| compound | space group | system | method | remark | result | measured |
|---|---|---|---|---|---|---|
| Hf2AlN MAX phase | P63/mmc | compare: mixture | GGA-PBEsol | - | volume V from the PBE functional revised for solids (PBEsol) 15.41 Å³/atom; PBEsol formation energy -1.164 eV/atom | - |
| Ti2C | P-3m1, no. 164 | compare: mixture | GGA-PBEsol | - | volume V from the PBE functional revised for solids (PBEsol) 12.95 Å³/atom; PBEsol formation energy -0.652 eV/atom | - |
| CaMn2O4 | Fdd2, no. 43 | compare: structure | GGA-PBEsol | - | volume V from the PBE functional revised for solids (PBEsol) 11.58 Å³/atom; PBEsol formation energy -2.095 eV/atom; maximum local magnetic moment (PBEsol) 2.93 μB | CaMn2O4 (Pbcm): volume 10.89 Å³/atom (293 K, diffraction) |
| ScZr2VN4 | I4/mmm, no. 139 | compare: mixture | GGA-PBEsol | - | volume V from the PBE functional revised for solids (PBEsol) 10.95 Å³/atom; PBEsol formation energy -1.735 eV/atom; maximum local magnetic moment (PBEsol) 1.23 μB | - |
| Zr5N6 | P-3m1, no. 164 | compare: mixture | GGA-PBEsol | - | volume V from the PBE functional revised for solids (PBEsol) 12.00 Å³/atom; PBEsol formation energy -1.713 eV/atom | - |
| NaRh5P3 | P4/nmm, no. 129 | compare: mixture | GGA-PBEsol | - | volume V from the PBE functional revised for solids (PBEsol) 14.92 Å³/atom; PBEsol formation energy -0.753 eV/atom | - |
| Tb2FeSi2 | C2/m | compare: elements | GGA-PBEsol | 4f levels left out | volume V from the PBE functional revised for solids (PBEsol) 18.44 Å³/atom; PBEsol formation energy -0.753 eV/atom | volume 19.24 Å³/atom (diffraction) |
| monoclinic NiP2 | C2/c | compare: structure | GGA-PBEsol | - | volume V from the PBE functional revised for solids (PBEsol) 14.21 Å³/atom; PBEsol formation energy -0.435 eV/atom | volume 14.50 Å³/atom (diffraction), formation enthalpy -129.3 kJ/mol (298 K, relative to white phosphorus) |
| CrAl3C3 | P63/mmc, no. 194 | compare: mixture | GGA-PBEsol | - | volume V from the PBE functional revised for solids (PBEsol) 10.56 Å³/atom; PBEsol formation energy 0.057 eV/atom; maximum local magnetic moment (PBEsol) 2.22 μB | - |
| Mn2TiSi4O12 | P-1, no. 2 | compare: mixture | GGA-PBEsol | - | volume V from the PBE functional revised for solids (PBEsol) 12.85 Å³/atom; PBEsol formation energy -2.524 eV/atom; maximum local magnetic moment (PBEsol) 3.78 μB | - |